hybrid DFT (HSE06) gives Zr<sub>3</sub>NbC<sub>4</sub> [Cmmm, orthorhombic] a calculated bandgap energy of 0.00 eV. As measured, SbSBr (Pnma) at ambient pressure has a band gap of 2.2 eV. HSE06+D3 gives antimony sulfide bromide [C2/m, monoclinic] (under 8 GPa) a calculated bandgap energy of 1.71 eV. rev-vdW-DF2 predicts that ordered In<sub>0.75</sub>Al<sub>0.25</sub>P<sub>0.25</sub>Sb<sub>0.75</sub> [R3m, rhombohedral] has a calculated bandgap energy of 0.00 eV. GW (G0W0 from HSE06) predicts that HfAuIn [F-43m, cubic] has a calculated bandgap energy of 0.64 eV.